Computed values

AlCo₂Cu in P4mm, no. 99 was studied in DFT-PBEsol, where its net magnetic moment μ equals 0.64 μB per atom.
Within SCAN, In₂S₅Sn in P1, no. 1 is found to have a calculated minimum direct band gap of 1.854 eV.
Experimentally, unstrained MgS4Sc2 (Fd-3m) has a band gap of 3.0 eV (powder, 300 K, optical). Within DFT-PBEsol, MgS₄Sc₂ in Fd3̄m, no. 227 (+3% [001] uniaxial strain, lateral dimensions fixed) is found to have a calculated band-gap energy of 1.47 eV.
Experimentally, NiPS3 (C2/m) has an ordered moment of 1.05 μB (for Ni, by neutron diffraction). Within rev-vdW-DF2, NiPS₃ in C2/m, no. 12 is found to have a largest on-site spin moment of 1.037 μB.
HgTe₇Zn₆ in R3m, no. 160 was studied in MACE-MPA-0 (machine-learned potential), where its bulk modulus B equals 44 GPa.
Within DFT (r2SCAN), F₆MgTi in P3̄1c, no. 163 (+3% [0001] uniaxial strain, lateral dimensions fixed) is found to have a calculated minimum direct band gap of 5.270 eV.
ordered In₀.₂Ga₀.₈P₀.₆Sb₀.₄ in Imm2, no. 44 (-0.8% strain applied along the [001] axis) was studied in PBEsol0, where its calculated band-gap energy equals 1.34 eV.
Within BEEF-vdW, Ag₄NiPt₅ in P4/mmm, no. 123 (lattice parameters set to Pt₅NiZn₄ values) is found to have a net magnetic moment μ of 0.15 μB per atom.